1. Ca2BiI (space group R-3m): DFT (LDA) formation energy -1.35 eV/atom
2. tetragonal Hg8S3Se4Te (space group P4/mmm): PET-MAD-S 1.6 (machine-learned potential) formation energy -0.08 eV/atom
3. orthorhombic IrCo3Ni (space group Imm2): DFT-r2SCAN formation energy 0.05 eV/atom
4. orthorhombic NaLa2O3H (space group Immm): DFT-HSE06 (remark: doubtful: it includes the strain energy of another functional's geometry) formation energy -2.39 eV/atom
5. HfTi5Si4 (space group P4/m): PET-OMat-S (machine-learned potential) formation energy -0.75 eV/atom
6. rhombohedral K5H4F (space group R-3m): vdW-DF3-opt2 formation energy -0.81 eV/atom
7. tetragonal GdAgOS (space group P4/nmm): DFT-PBEsol formation energy -2.00 eV/atom
8. orthorhombic BaAg2MnS4 (space group I222): DFT-HSE06 (remark: doubtful: it includes the strain energy of another functional's geometry) formation energy -0.74 eV/atom
9. trigonal TeAsBr (space group P3m1): rev-vdW-DF2 formation energy -0.37 eV/atom
10. orthorhombic VRuPdSi3 (space group Pmm2): r²SCAN+rVV10 formation energy -0.30 eV/atom
11. orthorhombic TaNb2MoS8 (space group Pmm2): r²SCAN+D3(BJ) formation energy -1.20 eV/atom
12. BaCaMg4Sb4 (space group Cmme): DFT (LDA) (remark: doubtful: it includes the strain energy of another functional's geometry) formation energy -0.69 eV/atom
13. chalcostibite CuSbS2 (space group Pnma): LAK (remark: doubtful: it includes the strain energy of another functional's geometry) formation energy -0.35 eV/atom [expt.: formation enthalpy = -127 kJ/mol (at 298 K, by electromotive force measurements)]
14. tetragonal CsRbCd2Bi2 (space group P4mm): DFT-PBEsol formation energy -0.33 eV/atom
15. ZnGe2O5 (space group C2/c): DFT-r2SCAN formation energy -1.78 eV/atom
16. tetragonal K2MnCl4Br2 (space group I4/mmm): DFT-r2SCAN (remark: doubtful: it includes the strain energy of another functional's geometry) formation energy -1.62 eV/atom
17. triclinic TaVTi2Se8 (space group P-1): optB88-vdW (remark: doubtful: it includes the strain energy of another functional's geometry) formation energy -1.02 eV/atom
18. Sr3Y4O9 (space group R3): DFT-PBEsol formation energy -3.33 eV/atom
19. tetragonal V5RhGa2 (space group P-4m2): MACE-MPA-0 (machine-learned potential) formation energy -0.29 eV/atom
20. tetragonal LaNiRuIn2 (space group P4/nmm): DFT-PBEsol formation energy -0.23 eV/atom
21. monoclinic HfWSeTe3 (space group Pm): DFT-r2SCAN (remark: doubtful: it includes the strain energy of another functional's geometry) formation energy -0.49 eV/atom
22. tetragonal Fe2CdSi (space group P4/mmm): DFT-PBEsol formation energy -0.10 eV/atom
23. rhombohedral CaPdSnGe (space group R3m): DFT-r2SCAN formation energy -0.53 eV/atom
24. WHf2Si2C5 (space group R3m): DFT-PBEsol formation energy 0.10 eV/atom
25. monoclinic Mo7Ni (space group P2/m): DFT-r2SCAN (remark: doubtful: it includes the strain energy of another functional's geometry) formation energy 0.10 eV/atom
26. orthorhombic Tl2BiSbO8 (space group Immm): DFT-PBEsol formation energy -0.98 eV/atom
27. monoclinic Ca2UP2O10 (space group C2/m): DFT-PBEsol formation energy -2.83 eV/atom
28. tetragonal HfIr5In4 (space group P4/mmm): DFT-r2SCAN formation energy -0.38 eV/atom
29. Al4BN4P (space group R3m): DFT-HSE06 (remark: doubtful: it includes the strain energy of another functional's geometry) formation energy -0.80 eV/atom
30. monoclinic ordered InP0.5As0.5 (space group Pm): PET-MAD-S 1.6 (machine-learned potential) formation energy -0.38 eV/atom
31. tetragonal RuCu4Al2 (space group I4mm): DFT-HSE06 (remark: doubtful: it includes the strain energy of another functional's geometry) formation energy 0.13 eV/atom
32. γ-Mg2GeO4: DFT-PBEsol formation energy -2.45 eV/atom